crystal	space group	system	method	remark	result	measured
orthorhombic Cd1 O5 Rh1 Sr2	#71	-1.5% (001) biaxial strain	PBEsol+DMFT	-	largest paramagnetic-state d-shell local moment at long times 0.230 μB; max. d-shell μ_inst 1.346 μB; quasiparticle mass enhancement factor m*/mb 1.258	-
trigonal Nb1 Se2 Te2 Ti1	#156	-	SCAN	doubtful: it includes the strain energy of another functional's geometry	formation enthalpy -0.84 eV/atom	-
L10 FePt	-	-	HSE03	-	DOS near EF (about ±0.2 eV) 0.399 states/eV per atom; spin polarization near the Fermi level -46.39 %; maximum atom-resolved spin moment 3.367 μB	ordered moment = 2.8 μB (for Fe, by neutron diffraction, on a bulk sample)
monoclinic Pt4 S3 Se3 Te2	#8	-	DFT-LDA	-	DOS near EF (about ±0.4 eV) 0.330 states/eV per atom	-